DFT results

calcium carbide in I4/mmm by AM05 => lattice parameter along the a axis 3.841 Å, c 6.350 Å [measured: a = 3.88, c = 6.38 Å (C11)]
magnesium antimonide in P-3m1, on the r2SCAN+rVV10 structure by LC-ωPBE => computed E_gap 4.3 eV [measured: band gap = 0.82 eV (0 K)]
monoclinic zinc diarsenide by rVV10 => E_f -0.1 eV per atom [measured: formation enthalpy = -7.6 kcal/mol (298 K)]
stannite copper cadmium tin selenide in I-42m by BLYP => mean atomic volume 27 Å^3/atom [measured: volume = 24.26 Å³/atom (diffraction)]
Sr2(VO)3(SeO3)5 in Pnma by HSE06+D3 (remark: in its own antiferromagnetic order) => magnetic moment per atom 0.0 μ_B/atom
monoclinic gallium telluride by r²SCANh (remark: of the electrons alone, at long wavelengths) => refr. index 2.72, birefringence Δn 0.526
B1 potassium iodide by RPBE => elastic constant C33 17.1 GPa, elastic constant C44 3.9 GPa, elastic constant C66 3.9 GPa [measured: C44 = 3.64 GPa (ultrasonic pulse technique)]
olivine cobalt orthosilicate by LDA => longitudinal acoustic velocity (vL) 6.82 km/s, transverse sound velocity 3.28 km/s, Debye temp. 515 K [measured: longitudinal speed of sound = 7 km/s (300 K, isotropic average from elastic moduli), transverse speed of sound = 3.63 km/s (olivine, 298 K, Hill average from measured single-crystal elastic constants, resonance), Debye temperature = 551 K (300 K, from elastic constants)]
rock-salt samarium monotelluride in Fm-3m, 4f electrons in the valence by revPBE => E_f -1.7 eV per atom
Heusler Co2TiAl by PBE+D3 => lattice parameter along the a axis 5.762 Å [measured: a = 5.849 Å]
matlockite-type lead fluorobromide by revPBE (remark: it relaxed far from the starting structure) => lattice parameter along the a axis 4.158 Å, c 11.056 Å [measured: a = 4.18, c = 7.59 Å (PbFCl type)]
KTA (potassium titanyl arsenate) by HSE06+D3 => computed E_gap 5.0 eV [measured: optical gap = 3.22 eV (along b, polarized transmission)]
CsCdAuS2 in Cmme, on the r2SCAN+rVV10 structure by G0W0@r²SCAN => computed E_gap 3.6 eV [measured: CsCdAuS2 (phase not stated): band gap = 3.0 eV]
alpha-potassium ytterbium tungstate by vdW-DF-cx => mean atomic volume 13 Å^3/atom
Dy4GaSbS9 in Aea2 by r²SCAN+rVV10 => lattice parameter along the a axis 13.439 Å, unit cell dimension b 13.765 Å, c 13.986 Å [measured: a = 13.476, b = 13.81, c = 14.011 Å (293 K, diffraction, on the paper's own axes)]
iron pyrite (FeS2) by PET-OMAD, Reuss's bound at 300 K, on a structure that the potential relaxed and DFT didn't => bulk modulus 157 GPa [measured: bulk modulus = 143 GPa (pyrite, from measured single-crystal elastic constants)]